Computed values

[hybrid DFT (HSE06)] W2Co3Al [Cmmm]: volume = 12 A^3/atom
[DFT (r2SCAN)] monoclinic SnCu2MgSeTe3 [Cm]: volume = 28 A^3/atom
[hybrid DFT (HSE06)] Cu2ZnSnSeSTe2 [Cm]: volume = 25 A^3/atom
[CHGNet 0.3.0 (machine-learned potential)] tetragonal YC2 [I4/mmm], uniaxially strained by +1% along [110]: volume = 14 A^3/atom; vs measured: unstrained YC2 (I4/mmm): volume 13.95 Å³/atom (diffraction)
[GFN1-xTB (tight binding)] CaTi2O4 [Cmcm]: volume = 7 A^3/atom; vs measured: volume 10.87 Å³/atom (diffraction)
[DFT-PBEsol] monoclinic V2MoN [C2/m]: volume = 12 A^3/atom
[DFT-PBEsol] monoclinic InAlGaB2N5 [Cm], -2.4% (001) biaxial strain: volume = 9 A^3/atom
[r²SCAN+rVV10] tetragonal CoPtSi [P4/nmm]: volume = 12 A^3/atom
[DFT (r2SCAN)] trigonal Zn2PtTi3 [P-3m1]: volume = 15 A^3/atom
[DFT-PBEsol] cubic ZrS2 [Fd-3m]: volume = 23 A^3/atom
[DFT (r2SCAN)] tetragonal Ti2CO [I4_1/amd]: volume = 10 A^3/atom
[revTPSS] monoclinic AgSbS [C2/m], at 1.5 gigapascals: volume = 22 A^3/atom
[HSE06+D3(BJ)] monoclinic CdSb2S4 [C2/m]: volume = 23 A^3/atom
[PBEsol+D3] PH2F3 [Cmcm], at 2 GPa: volume = 10 A^3/atom
[hybrid DFT (HSE06)] tetragonal AuNiPt8 [P4/m] (remark: doubtful): volume = 15 A^3/atom
[B3PW91] trigonal Zn3Mg3Se5Te [P3m1]: volume = 26 A^3/atom